Compound & Symmetry & Method & Result & experimental value \\
\hline
alpha-PdSn$_2$ & - & DFT-r2SCAN & lattice constant a 6.542 Å; lattice parameter c 24.580 Å & a = 6.491, c = 24.353 Å (diffraction) \\
Pd2In3 & P-3m1 & PBE+D3 & lattice constant a 4.553 Å; lattice parameter c 5.535 Å & a = 4.535, c = 5.512 Å (D5_13) \\
CsHoZnTe3 & Cmcm & DFT-PBEsol & lattice constant a 4.338 Å; unit cell dimension b 16.777 Å; lattice parameter c 11.456 Å & a = 4.376, b = 16.721, c = 11.582 Å (153 K, diffraction, on the paper's own axes) \\
spinel CoCr2O4 & Fd-3m & rev-vdW-DF2 & lattice constant a 8.290 Å & a = 8.332 Å (spinel, X-ray diffraction) \\
iron(II) bromide (FeBr$_2$) & P$\bar{3}$m1 & PBE0 & lattice constant a 3.794 Å; lattice parameter c 7.073 Å & a = 3.74, c = 6.17 Å (CdI2 type) \\
CsCl-type LaAg & Pm-3m & B3LYP & lattice constant a 3.897 Å & a = 3.78 Å (CsCl type, 298 K) \\
RbBa$_2$P$_5$O$_{15}$ & Pc & vdW-DF3-opt2 & lattice constant a 8.675 Å; unit cell dimension b 7.301 Å; lattice parameter c 13.841 Å; crystallographic angle β 128.40 degrees & - \\
antifluorite beryllium carbide & - & B3LYP & lattice constant a 4.318 Å & a = 4.34 Å (CaF2 type) \\
ZrCl4 & P2/c & DFT-PBEsol & lattice constant a 6.603 Å; unit cell dimension b 7.776 Å; lattice parameter c 6.211 Å; crystallographic angle β 106.73 degrees & a = 6.361, b = 7.407, c = 6.256 Å (X-ray diffraction, on the paper's own axes) \\
Ce$_3$Pd$_3$Bi$_4$ & I$\bar{4}$3d & PBE+D3 & lattice constant a 9.919 Å & a = 10.058 Å (cubic Y3Sb4Au3 type, XRD) \\
Cs$_2$Ba$_3$(P$_2$O$_7$)$_2$ & P2$_1$2$_1$2$_1$ & DFT-HSE06 & lattice constant a 9.004 Å; unit cell dimension b 9.775 Å; lattice parameter c 18.827 Å & a = 9.017, b = 9.606, c = 18.689 Å (296 K, diffraction, on the paper's own axes) \\
ZnAs2 & P21/c & OFR2 & lattice constant a 9.193 Å; unit cell dimension b 7.645 Å; lattice parameter c 7.971 Å; crystallographic angle β 102.51 degrees & a = 9.287, b = 7.691, c = 8.01 Å (X-ray diffraction, on the paper's own axes) \\
YNiAl$_2$ & Cmcm & DFT (LDA) & lattice constant a 3.978 Å; unit cell dimension b 10.065 Å; lattice parameter c 6.735 Å & - \\
Ce3Al & P63/mmc & vdW-DF-cx & lattice constant a 6.621 Å; lattice parameter c 5.135 Å & a = 7.04, c = 5.45 Å (hexagonal) \\
lithium thiogermanate (Li$_4$GeS$_4$) & Pnma & B3LYP & lattice constant a 14.101 Å; unit cell dimension b 7.824 Å; lattice parameter c 6.303 Å & a = 14.034, b = 7.755, c = 6.15 Å (diffraction, on the paper's own axes) \\
Cs2AgVS4 & Fddd & LAK & lattice constant a 5.989 Å; unit cell dimension b 14.193 Å; lattice parameter c 24.345 Å & a = 5.846, b = 13.943, c = 24.241 Å (on the paper's own axes) \\